[HSE06 hybrid DFT] CsTaBr6 (cesium hexabromotantalate(V)) (space group #216): computed band gap Eg = 2.86 eV
[r2SCAN+rVV10] F3Mo7Rb3S14 (space group #12): total magnetic moment per atom = 0.00 μB/atom
[a fit to the RPA's screening (on r2SCAN's bands)] Ba3Tm2S6 (space group R-3c): inverse screening length = 1.25 Å⁻¹
[DFT (PBE)] CoTa3 (space group #223): E_form = -0.10 eV/atom
[r2SCAN+rVV10] ClMoNbO5 (space group #6): calculated density = 4.05 g cm⁻³, energy above the convex hull of competing phases = 47 meV/atom, cohesion energy = 5.82 eV/atom
[HSEsol] LiMgP (space group #215): computed lowest direct bandgap = 2.18 eV, calculated density = 1.93 g cm⁻³, energy above the convex hull of competing phases = 22 meV/atom
[r2SCAN meta-GGA] N2RbV (space group #64): mean atomic volume = 18.6 A^3/atom
[r2SCAN meta-GGA] Fe2SiSe4 (space group P-42m): computed band gap Eg = 0.72 eV [expt.: Fe2SiSe4 (olivine-type orthorhombic, Pnma): band gap = 0.66 eV (diffuse reflectance spectroscopy)]
[r2SCAN+rVV10] C4LiN3 (space group #12), no spin: computed band gap Eg = 3.61 eV
[HSE06 hybrid DFT] AuO3P (space group #9): E_form = -1.49 eV/atom
[HSE06 hybrid DFT] TcBr3 (technetium tribromide) (space group #189): computed lowest direct bandgap = 1.44 eV
[DFT (PBE)] KO6Pd3 (space group #20): maximum on-site magnetic moment = 0.39 μ_B, magnetisation μ0M = 0.01 T, magnitude of the spin polarisation of the Fermi-level density of states = 5 %, energy of the lowest non-ferromagnetic order relative to the ferromagnetic state = 155 meV per magnetic atom
[PBE0] ordered CsMg0.5Cd0.5H3 (space group #164): mean atomic volume = 19.1 A^3/atom
[r2SCAN+U+rVV10] Ca2O4V (space group #64): calculated density = 3.94 g cm⁻³, energy above the convex hull of competing phases = 12 meV/atom
[r2SCAN meta-GGA] GdN4NbTi (space group #24): total magnetic moment per atom = 0.00 μB/atom
[r2SCANh] MnNa2O2 (space group #71): mean atomic volume = 12.8 A^3/atom
[DD-r2SCANH with spin-orbit coupling] K2PdTe2 (space group #71): computed band gap Eg = 1.12 eV
[r2SCAN+U] Sr2MnRuO6 (space group P4/mcc): total magnetic moment per atom = 0.00 μB/atom
[HSE06 hybrid DFT] AuRbTe2 (space group #127): computed lowest direct bandgap = 1.70 eV
[r2SCAN+U] NaMnF3 (sodium manganese trifluoride) (space group #33): calculated density = 3.55 g cm⁻³, energy above the convex hull of competing phases = -8 meV/atom [expt.: NaMnF3 (Pnma): density = 3.48 g/cm³]
[r2SCAN meta-GGA] BaAgF6 (space group P-1): mean atomic volume = 14.4 A^3/atom
[r2SCAN meta-GGA] Ir2P (diiridium phosphide) (space group #225): E_form = -0.47 eV/atom
[HSE06 hybrid DFT] CsDyZnSe3 (space group Cmcm) (remark: 4f levels left out): computed lowest direct bandgap = 3.07 eV
[optB86b-vdW] BF6IPb2 (space group #35): total magnetic moment per atom = 0.00 μB/atom